At the HSE06+D3 level, O1-nickel(IV) oxide shows a computed widest gap near the Fermi level of 2.616 eV and a computed gap between filled and empty levels of 2.616 eV. At the HSE06+D3(BJ) level, a neutral Se vacancy (site 8 of 8) in In5Ga3Se8 (Pm) (32-atom cell) shows a computed widest gap near the Fermi level of 0.910 eV and a computed gap between filled and empty levels of 0.910 eV. At the DD-r²SCANH level, a Zn-on-Cu substitution in ordered Rb₀.₅K₁.₅CuAs (Pm) (1 in every 8 substituted) (remark: doubtful: the k-mesh, or the interpolation on it, may be too coarse) shows a computed widest gap near the Fermi level of 0.896 eV, a net spin moment of the cell of 1 μB and a largest spin moment on one atom of 0.076 μB. According to MGGAC, SrCuO6I (P312) (remark: doubtful) has a computed widest gap near the Fermi level of 1.754 eV. According to LDA, ordered In₀.₅Ga₀.₅Se (Pmma) has a computed widest gap near the Fermi level of 0.418 eV and a computed gap between filled and empty levels of 0.418 eV. At the LDA level, a Zn-on-Al substitution in Al₂Ca₂Se₅ (P-3m1) (1 in every 8 substituted) (remark: doubtful: the moment doesn't fit the electron count, so bands are partly filled on this k-mesh) shows a computed widest gap near the Fermi level of 0.779 eV and a computed gap between filled and empty levels of 0.000 eV. At the BEEF-vdW level, a Pb-on-Sn substitution in SnHgCu₂Se₄ (Pmn2₁) (1 in every 4 substituted) shows a computed widest gap near the Fermi level of 0.216 eV. In the lab, undoped SnHgCu2Se4 (stannite, I-42m) shows a band gap of 0.17 eV (300 K, direct). At the r2SCAN level, neutral antisite Cu on the Mg sublattice in CuMgP (F-43m) (calculated in a cell of 24 atoms) shows a computed widest gap near the Fermi level of 0.773 eV and a computed gap between filled and empty levels of 0.000 eV. At the HSE06 level, a Ca-on-Ti substitution in titanium(IV) oxide-II (1 in every 8 substituted) shows a computed widest gap near the Fermi level of 2.556 eV, a computed gap between filled and empty levels of 0.974 eV, a net spin moment of the cell of 2 μB and a largest spin moment on one atom of 0.526 μB. In experiments on TiO2 (Pbcn), the band gap is 3.18 eV (powder, nanostructure, valence-loss EELS and UV-VIS diffuse reflectance). According to LDA, a neutral Al monovacancy (site 2 of 2) in AlGa₂P₃ (P3m1) (calculated in a cell of 36 atoms) (remark: doubtful) has a computed widest gap near the Fermi level of 1.169 eV. At the HSE06 level, Na2CS3 (C2/c) shows a computed widest gap near the Fermi level of 2.206 eV and a computed gap between filled and empty levels of 2.206 eV. According to HSE06, a Ba-on-Lu substitution (site 2 of 3) in LuYO₃ (Cm) (1 in every 6 substituted) has a computed widest gap near the Fermi level of 3.270 eV, a computed gap between filled and empty levels of 2.058 eV, a net spin moment of the cell of 1 μB and a largest spin moment on one atom of 0.543 μB. According to HSEsol, a Mo-on-Ge substitution in stannite HgCu₂GeS₄ (I-42m) (1 in every 5 substituted) (remark: doubtful) has a computed widest gap near the Fermi level of 0.737 eV. Experimentally, undoped HgCu2GeS4 (high-temperature orthorhombic, Pmn21) has a band gap of 1.6 eV. At the LDA level, the neutral Ga self-interstitial in ordered Ga₀.₈Al₀.₂P₀.₆Sb₀.₄ (Cm) (calculated in a cell of 30 atoms) shows a computed widest gap near the Fermi level of 0.632 eV and a computed gap between filled and empty levels of 0.000 eV. At the RS-DDH level, a Lu-on-Ta substitution in beta-TaNO (25% Lu doping) (remark: doubtful: the moment doesn't fit the electron count, so bands are partly filled on this k-mesh) shows a computed widest gap near the Fermi level of 0.800 eV, a computed gap between filled and empty levels of 0.000 eV, a net spin moment of the cell of 0.667 μB and a largest spin moment on one atom of 0.286 μB. In the lab, undoped TaNO (P21/c) shows a band gap of 2.5 eV. At the r²SCAN-L level, GaCd₄P₇ (P1) (dopant pair: middle) shows a computed widest gap near the Fermi level of 0.306 eV and a computed gap between filled and empty levels of 0.306 eV. At the vdW-DF2 level, In substituting for Ga (site 2 of 2) in Ga3AlP4 (I-42m) (1 in 15) shows a computed widest gap near the Fermi level of 1.700 eV and a computed gap between filled and empty levels of 1.700 eV. At the HSE06+D3(BJ) level, an Y-on-Ti substitution in titanium trisulphide (TiS₃) (P2₁/m) (1 in every 8 substituted) shows a computed widest gap near the Fermi level of 1.167 eV and a computed gap between filled and empty levels of 0.000 eV. In experiments on undoped TiS3 (P21/m), the band gap is 0.9 eV (77 K, photocurrent spectroscopy). According to HSE06, an As-on-Cd substitution in wurtz-stannite CdAg₂SiS₄ (1 in every 4 substituted) has a computed widest gap near the Fermi level of 1.357 eV, a computed gap between filled and empty levels of 1.357 eV, a net spin moment of the cell of 1 μB and a largest spin moment on one atom of 0.380 μB. In the lab, undoped CdAg2SiS4 (Pmn21) shows a band gap of 2.56 eV (powder, diffuse reflectance). According to r2SCAN, a neutral S monovacancy (site 2 of 3) in PtSn₃S₇Te (R3m) (calculated in a cell of 24 atoms) has a computed widest gap near the Fermi level of 0.676 eV and a computed gap between filled and empty levels of 0.676 eV. According to sX-LDA, a 2D sheet of SnHf₂Se₆ (remark: doubtful) has a computed widest gap near the Fermi level of 0.637 eV. At the HSE06 level, neutral antisite Te on the S sublattice (site 1 of 3) in ordered ZnS₀.₆Te₀.₄ (Cm) (calculated in a cell of 30 atoms) shows a computed widest gap near the Fermi level of 1.244 eV and a computed gap between filled and empty levels of 1.244 eV. At the HSE06+D3(BJ) level, neutral antisite Sn on the S sublattice (site 9 of 9) in Sn₄TiS₉Se (P1) (calculated in a cell of 30 atoms) shows a computed widest gap near the Fermi level of 0.612 eV and a computed gap between filled and empty levels of 0.429 eV. At the r2SCAN level, a W-on-Mo substitution in β-zirconium(IV) molybdate (1 in every 8 substituted) shows a computed widest gap near the Fermi level of 3.369 eV and a computed gap between filled and empty levels of 3.369 eV.